Experimentally, MgWO4 (P2/c) has a bulk modulus of 144 GPa (single crystal, high-pressure single-crystal diffraction of Macavei and Schulz).
Task: estimate the BLYP result for wolframite-type MgWO4 in P2/c.
Answer: bulk modulus 125 GPa

Task: estimate the r2SCANh result for δ-MoN in P6_3mc.
Answer: net moment 0.00 μB per atom

Task: estimate the an optimally tuned hybrid with spin-orbit coupling result for Na2ZnGe2Se6 in I4/mcm (geometry optimized at the r²SCAN+rVV10 level).
Answer: calculated least direct gap 3.06 eV

Q: What does SCAN give for HfRh in Pm-3m?
A: The spin moment of Rh is 0.00 μB.